Calculations on wurtzite aluminium phosphide (space group P63mc, hexagonal) with DFT (PBEsol) yield an electron effective mass m* of 0.32 mₑ.
Calculations on barium zirconium titanium oxide (Ba2ZrTiO6) (space group Fm-3m, cubic) (uniaxially strained by -1% along [111]) with DFT (r2SCAN) yield a V/N of 13.7 Å³ per atom.
With DFT (PBEsol), we obtain for niobium manganese lead silicide (NbMnPb2Si2) (space group C2/m, monoclinic) an E_form of 0.24 eV atom⁻¹.
Calculations on gallium indium arsenide (GaIn2As3) (space group Cmcm, orthorhombic) (P = 4 GPa) with LAK yield a density of electronic states g(E) within roughly 0.4 eV on either side of the Fermi level of 0.394 states/eV per atom.
In the lab, Mg (P63/mmc) shows a volume of 23.79 Å³/atom (diffraction). Calculations on hcp magnesium metal (space group P63/mmc, hexagonal) with DFT (PBE) yield a V/N of 22.8 Å³ per atom.
With CHGNet 0.3.0 (machine-learned potential), we obtain for titanium palladium silicide (TiPdSi4) (space group F222, orthorhombic) (P = 20 GPa) a V/N of 12.9 Å³ per atom.
With DFT (LDA), we obtain for Al4N3P (space group P3m1) a V/N of 12.2 Å³ per atom.
As measured, unstrained InN (P63mc) has a volume of 15.39 Å³/atom (diffraction). With LAK, we obtain for InN (indium(III) nitride) (uniaxially strained by -0.75% along [1-100]) a V/N of 16.2 Å³ per atom.
Calculations on breithauptite (NiSb) (space group P63/mmc) (+1% uniaxial strain along [0001]) with DFT (r2SCAN) yield a lowest optical-branch frequency at the BZ center (negative for an imaginary mode) of 133.0 cm-1.
With DFT (PBE), we obtain for sodium tantalum bismuth oxide (Na2TaBiO6) (space group P4/mmm, tetragonal) (uniaxially strained by -2% along [100]) a strain-induced change in total energy of 5.884 meV atom⁻¹ and a longitudinal stress in uniaxial tension (+) or compression (−) of -7.007 GPa.
Calculations on NbW2MoSe8 (space group Pmm2) (-1.2% uniaxial strain along [001]) with GFN1-xTB (tight binding) yield a strain-induced change in total energy of 1.207 meV atom⁻¹ and a longitudinal stress in uniaxial tension (+) or compression (−) of -1.736 GPa.
Calculations on Cr2CoGa (space group Fm-3m) (at 1.5 GPa) with DFT (PBE) yield a cell length a of 5.891 Å, a density of 7.559 g/cc, a mean nearest-neighbor separation of 2.551 Å, a shortest Co nearest-neighbour distance of 2.551 Å, a longest center-to-vertex distance in the Co coordination polyhedron of 2.551 Å and a volumetric strain of -0.953 %.
Calculations on L21 MnFe2Al with DFT (PBEsol) (remark: not the ground state) yield a V/N of 11.1 Å³ per atom.
Calculations on rhombohedral LaAlO3 (space group R-3c) (+0.75% uniaxial strain along [11-20]) with DFT (PBEsol) (remark: without LO-TO splitting) yield a top zone-centre optical mode of 747 cm-1.
With DFT (PBEsol), we obtain for Zn4S3Te (space group Cm) (-3% biaxial strain in the (001) plane) a strain-induced change in total energy of 14.48 meV atom⁻¹ and a mean biaxial stress (tension positive) of -3.609 GPa.
When unstrained KCrS2 (R-3m) is measured, the ordered moment is 3.04 μB (powder, for Cr, neutron diffraction). Calculations on KCrS2 (space group R-3m) (-1.2% biaxial strain in the (0001) plane) with DFT (LDA) yield a largest on-site spin moment of 2.899 Bohr magnetons.
Calculations on calcium iron fluoride (CaFe2F8) (space group I422, tetragonal) with DFT (r2SCAN) yield a net spin moment of 0.00 Bohr magnetons per atom.
With DFT (PBE), we obtain for PbRuO3 (space group Pm-3m) (on the lattice of BaRuO3) a total DOS at the Fermi energy of 0.406 states/eV per atom, a spin polarization near the Fermi level of -16.98 % and a largest on-site spin moment of 1.192 Bohr magnetons.
Experiment gives BaSrTi2O6 (alloy, Pm-3m) a smallest direct gap of 3.96 eV (film, optical transmittance). With DFT (PBE), we obtain for BaSrTi2O6 (space group I4mm) (+2.4% biaxial strain in the (001) plane, other dimensions held) a computed min. direct gap of 1.720 eV.
Measurements on BN (F-43m) find a shear modulus of 410 GPa (zincblende, ceramic, resonance ultrasound spectroscopy with micromechanics correction), a Young's modulus of 900 GPa (cubic, polycrystal, sintered), a C11 of 820 GPa (cubic (c-BN)), a C12 of 190 GPa and a C44 of 480 GPa (cubic). With r2SCAN+D4, we obtain for BN (boron nitride) (space group F-43m, cubic) a shear modulus (VRH average) of 406.4 GPa, a modulus of elasticity (Hill average) of 908.7 GPa, a c11 of 828.4 GPa, a c12 of 180.6 GPa and a c44 of 472.9 GPa.
With SevenNet-l3i5 (machine-learned potential), we obtain for sodium lanthanum tantalum oxide (NaLaTa2O6) (space group P4/mmm, tetragonal) a shear modulus (VRH average) of 58.41 GPa, a modulus of elasticity (Hill average) of 158.7 GPa, a c11 of 351.1 GPa, a c12 of 99.07 GPa, a c13 of 99.87 GPa and a c33 of 381.8 GPa.
With DFT (PBE), we obtain for VPtTe4 (space group P2/m) (at 6 GPa) a density of electronic states g(E) within roughly 0.2 eV on either side of the Fermi level of 0.535 states/eV per atom, a spin polarization near the Fermi level of 41.28 % and a largest on-site spin moment of 1.469 Bohr magnetons.
Calculations on cadmium indium germanide (CdIn2Ge2) (space group I41/amd, tetragonal) with DFT (PBE) yield a computed E_g of 0.00 eV.
With PET-OMat-S+D3(BJ) (machine-learned potential), we obtain for Sb2Te3 (space group R-3m) (+1% biaxial strain in the (0001) plane) a strain-induced change in total energy of 0.650 meV atom⁻¹ and a mean biaxial stress (tension positive) of 0.318 GPa.
With MACE-MPA-0 (machine-learned potential), we obtain for Li3Ga (space group Fm-3m) a longitudinal wave velocity of the polycrystalline aggregate of 4.243 km s⁻¹, a transverse acoustic velocity v_T in polycrystalline form of 2.497 km s⁻¹ and a θ_D^el of 325.2 K.
Calculations on YInO3 (space group R32) with MACE-MPA-0+D3(BJ) (machine-learned potential) yield a B_0 of 150 GPa.
Calculations on lithium niobium oxide (LiNb2O5) (space group Cmmm, orthorhombic) (uniaxially strained by +1.5% along [010]) with MACE-MPA-0 (machine-learned potential) (remark: doubtful: it relaxed to a cell whose proportions differ from the given one's by over 8%) yield a V/N of 12.9 Å³ per atom.
With hybrid DFT (HSE06), we obtain for barium zirconium titanium oxide (Ba3ZrTi2O9) (space group P4/mmm, tetragonal) a computed E_g of 3.28 eV.
With optB88-vdW, we obtain for strontium calcium hafnium oxide (SrCaHf2O6) (space group I-42m, tetragonal) an electron effective mass m* of 0.86 mₑ.
Calculations on V2S5 (divanadium pentasulfide) (space group Cmmm, orthorhombic) (P = 0.5 GPa) with DFT (PBE) yield a net spin moment of 0.12 Bohr magnetons per atom.
With DFT (PBEsol), we obtain for strontium aluminum lead oxide (SrAl2PbO6) (space group P4/mmm, tetragonal) (remark: doubtful: it includes the strain energy of another functional's geometry) an E_form of -2.25 eV atom⁻¹.
As measured, unstrained AlN (P63mc) has a volume of 10.43 Å³/atom (diffraction). With revPBE+D3(BJ), we obtain for AlN (aluminum nitride) (uniaxially strained by +2% along [11-20]) a V/N of 10.4 Å³ per atom.